r2SCAN+rVV10 predicts that a (01-18) slab of ordered Ga0.5Al0.5Sb (space group R3m, #160) (GaAlSb2 termination above GaAlSb2, from the bulk band edges) has an ionisation energy of 4.8 eV.
r2SCAN gives a neutral Ni vacancy in LaNiIn4 (space group Cmcm) (Ni-rich) an E_form of 0.7 eV.
r2SCAN with HSE06 band edges gives a Li substitutional on Ca (Li_Ca) in Ca4SiN4 (space group P2_1/c, #14) (Wyckoff 4e, x = 0.35, y = 0.65, z = 0.23) a no-phonon line energy for electron trapping by the defect in charge state 0 of 1.75 eV, a Franck–Condon shift for electron capture at charge 0 of 0.51 eV, a ⟨ħω⟩ (e⁻ capture, initial q = 0) of 60 meV, a lower bound on the electron–phonon coupling strength (Huang–Rhys S) for electron capture at defect charge 0 of 8.5, a classical activation energy for non-radiative electron capture by a centre of charge 0 of 0.74 eV and a PL peak position for radiative electron capture by the 0 charge state of 1.23 eV.
HSE06 gives a F interstitial (F_i) in SbO2F (space group Cc, #9) a (+/-) charge transition level above the VBM of 1.82 eV and a (+/-) charge transition level below the CBM of 1.41 eV.
r2SCAN+rVV10 gives a configurationally random alloy of As2Te0.333Se2.667 (space group C2/m, #12) a mixing enthalpy of 3.7 meV atom⁻¹, an interaction parameter of mixing Ω_mix of 0.063 eV per shared site, a density ρ of 5.38 g/cm^3 and an excess volume over the linear Vegard interpolation between end members of 0.7 %.
r2SCAN+rVV10 with HSE06 band edges gives a Li substitutional on Ca (Li_Ca) in BaCaZnP2 (barium calcium zinc phosphide) (space group Cmc2_1, #36) (growth conditions giving the lowest defect formation energy) a formation energy E_f of the defect with charge +1 for a Fermi level at the top of the valence band of 1.90 eV, a formation energy E_f of the defect with charge 0 for a Fermi level at the top of the valence band of 1.11 eV and a formation energy E_f of the defect with charge -1 for a Fermi level at the top of the valence band of 1.14 eV.
r2SCAN gives a (111) slab of D03-ordered triiron aluminide (half a layer of Fe termination above Fe and Fe and, on the other side, half a layer of Fe termination above Al) an average surface formation energy of 2.39 J/m^2 and an average of the principal surface stresses (mean of both faces, tension positive) of 1.6 N/m.
r2SCAN gives a neutral C vacancy in Ti6CN2 (space group P42/mnm) (C-rich) an E_f (unrelaxed) of 2.65 eV and a change in total magnetization of 0.0 μB.
r2SCAN gives SrTiO3 (space group P21/m) a mean atomic volume of 16 Å^3/atom. Experimentally, SrTiO3 (Pm-3m) has a volume of 11.85 Å³/atom (diffraction).
r2SCAN predicts that a (001) slab of intermetallic Zr2Ag (space group I4/mmm, #139) (Ag termination above Zr and, on the other side, Zr termination above Zr) has an average surface formation energy of 1.37 J/m^2 and an average of the principal surface stresses (mean of both faces, tension positive) of 1.7 N/m.
r2SCAN with HSE06 band edges predicts that a La antisite on the Zr site (La_Zr) in La4Zr3O12 (lanthanum zirconium oxide) (space group P1, #1) (1a (0.84, 0.7, 0.46)) (remark: further charges may be stable) has a number of unpaired electrons (q = +1) of 0.00, a number of unpaired electrons (q = 0) of 1 and a number of unpaired electrons (q = -1) of 0.00.
HSE06 predicts that a (10-10) slab of Eu4OBr6 (space group P6_3mc, #186) (Br termination above 2 Br, from the bulk band edges) has an electron affinity of 2.0 eV.
r2SCAN with HSE06 band edges gives a Cu interstitial (Cu_i) in copper aluminium disulphide (space group P-4m2, #115) a number of unpaired electrons (q = +1) of 0.00, a number of unpaired electrons (q = 0) of 1 and a number of unpaired electrons (q = -1) of 0.00.
HSE06 gives Ga on Al's site next to a vacancy of Al in θ-Al2O3 (space group C2/m) (remark: Ga_Al–v_Al(-3) may not be converged) a M_tot (q = -3) of 0 μB.
r2SCAN+rVV10 gives a (110) slab of La3GaO (lanthanum gallium oxide) (space group Pm-3m, #221) (half a layer of La termination above LaGaO) an E_surf of 1.1 J/m^2.
r2SCAN gives a (100) slab of C15 uranium dialuminide (half a layer of U termination above 2 Al) a work function φ of 3.4 eV.
r2SCAN predicts that the (001) surface of BeGeP2 (space group I-42d) (ending in half a plane of P over BeGe) has an outward relaxation of surface P atoms relative to the slab center of 0.00 Å.
r2SCAN gives a (20-1) slab of intermetallic Ca3Cu4Al2 (space group C2/m, #12) (half a layer of Ca termination above Ca and Cu) an E_surf of 0.8 J/m^2.
r2SCAN+rVV10 with HSE06 band edges predicts that a C substitutional on Sb (C_Sb) in Ga4HgSb4Te (space group R3m, #160) (3a (0, 0, 0.85)) has a (0/-) charge transition level above the VBM of 0.02 eV and a (0/-) charge transition level below the CBM of 0.55 eV.
HSE06 gives C on O's site next to interstitial F in α-quartz SiO2 (space group P3221) (remark: C_O–F_i(-3) can rearrange into a lower defect; C_O–F_i(-3) may not be converged; C_O–F_i can rearrange into a lower defect) a (-/3-) charge transition level above the VBM of 6.27 eV and a (-/3-) charge transition level below the CBM of 1.52 eV.
r2SCAN gives a (110) slab of La2Ni5C3 (lanthanum nickel carbide) (space group P4/mbm, #127) (half a layer of Ni termination above C) a work function φ of 3.2 eV.
r2SCAN predicts that a (100) slab of 2-manganese tetraphosphide (P termination above P and P) has an outward relaxation of surface P atoms relative to the slab center of -0.04 Å.
HSE06 gives a Ba interstitial (Ba_i) in BaTi2F10 (barium titanium fluoride) (space group C2/c, #15) (remark: further charges may be stable) a (2+/+) charge transition level above the VBM of 4.62 eV and a (2+/+) charge transition level below the CBM of 1.58 eV.
r2SCAN predicts that a (010) slab of intermetallic La4NiSn8 (space group Pmm2, #25) (La2Sn4 termination above La2NiSn4) has a work function φ of 3.6 eV.